Computed values

Compound  Symmetry  System  lab value  Functional  Remark  Highest zone-center phonon [cm-1]
monoclinic Mg2AgZn2Hg  C2/m, monoclinic  -  -  r2SCAN meta-GGA  without LO-TO splitting  252
tetragonal ordered Al2Sn0.5Si0.5Te  I-4, tetragonal  on the lattice of Al4SnSiSe2  -  r2SCAN meta-GGA  without LO-TO splitting  493
hexagonal gallium monotelluride  P63/mmc, hexagonal  +2.4% uniaxial strain along [1-100]  GaTe (P63/mmc): highest zone-centre phonon = 287 cm⁻¹ (by Raman spectroscopy, on a film)  rVV10  without LO-TO splitting  262
rhombohedral HfCoNiSi3  R3m, rhombohedral  -  -  DFT (PBEsol)  without LO-TO splitting  348
tetragonal Ge3Si2C  I-4m2, tetragonal  -  -  BEEF-vdW  without LO-TO splitting  526
orthorhombic ordered Mg0.4Cd0.6S0.8Se0.2  Imm2, orthorhombic  on the lattice of Mg2Zn3S4Se  -  DFT (PBEsol)  without LO-TO splitting  441
Ga5P3As2  Cm  at 2 GPa  -  DFT (PBEsol)  without LO-TO splitting  379
tetragonal potassium azide  I4/mcm, tetragonal  -  highest zone-centre phonon = 2002 cm⁻¹ (infrared)  r2SCAN meta-GGA  without LO-TO splitting  2108
hexagonal LaZnSi  P-6m2, hexagonal  +3% biaxial strain in the (0001) plane  -  DFT-LDA  without LO-TO splitting  293
cubic ScMnCo4  F-43m, cubic  -  -  SevenNet-0 (machine-learned potential)  without LO-TO splitting  379
trigonal Ti3Pt3Pb2Si  P3m1, trigonal  -  -  r2SCAN meta-GGA  without LO-TO splitting  326
orthorhombic Ru4Al3Sn  Pmmm, orthorhombic  -  -  PET-OMat-S (machine-learned potential)  without LO-TO splitting  335
half-Heusler TaIrSn  -  -  -  r2SCAN meta-GGA  without LO-TO splitting  197
tetragonal ordered ScNbSn0.75Ge0.25  I4mm, tetragonal  -  -  PET-OMat-S (machine-learned potential)  without LO-TO splitting  242
hexagonal WC  P-6m2  +2.25% shear strain between [0001] and [11-20]  -  r2SCAN meta-GGA  without LO-TO splitting  633
hexagonal NaIrTe2  P63/mmc, hexagonal  -  -  r2SCAN meta-GGA  without LO-TO splitting  180
hexagonal PdSn  P63/mmc, hexagonal  on the lattice of AuSn  -  PET-MAD-S 1.6 (machine-learned potential)  without LO-TO splitting  180
tetragonal PtNi4  I4/m, tetragonal  -4.5% uniaxial strain along [110], other dimensions held  -  DFT (PBEsol)  without LO-TO splitting  308
hexagonal CaPdO3  P6322, hexagonal  -  -  SevenNet-0 (machine-learned potential)  without LO-TO splitting  597
LaAuSe2  C2/m  -3% biaxial strain in the (001) plane, other dimensions held  -  DFT (PBEsol)  without LO-TO splitting  251
orthorhombic CsNa2P  Pmmn, orthorhombic  -  -  PBEsol+D3(BJ)  without LO-TO splitting  252
Cu2SiO3  Cmc21  -  -  DFT (PBEsol)  without LO-TO splitting  1152
orthorhombic PbCu2O3  Cmmm, orthorhombic  -  -  DFT (PBEsol)  without LO-TO splitting  582
monoclinic ordered Mg0.5Zn0.5Te0.25S0.75  Cm, monoclinic  -  -  DFT (PBEsol)  without LO-TO splitting  368
tetragonal AuInGa2  P4/mmm, tetragonal  -  -  vdW-DF2  doubtful: it relaxed to a cell whose proportions differ from the given one's by over 8%; without LO-TO splitting  96
rhombohedral KHSe  R3m, rhombohedral  -  -  DFT (PBEsol)  without LO-TO splitting  2255
chalcostibite copper antimony disulphide  -  -1% uniaxial strain along [001]  CuSbS2 (chalcostibite, Pnma): highest zone-centre phonon = 335 cm⁻¹ (film, Raman)  r2SCAN meta-GGA  without LO-TO splitting  341
tetragonal Rb2KTeH  P4/mmm, tetragonal  +3% uniaxial strain along [100]  -  DFT (PBEsol)  without LO-TO splitting  698
FeB-type MnB  Pnma  -1% biaxial strain in the (100) plane  -  DFT (PBEsol)  without LO-TO splitting  801
cubic MgTiRhGa  F-43m, cubic  -  -  PET-OMAD-S+D3(BJ) (machine-learned potential)  without LO-TO splitting  349
GeSi2  Imma  -  -  r2SCAN meta-GGA  without LO-TO splitting  504
orthorhombic MnFe2  Cmcm, orthorhombic  -  -  DFT (PBEsol)  without LO-TO splitting  322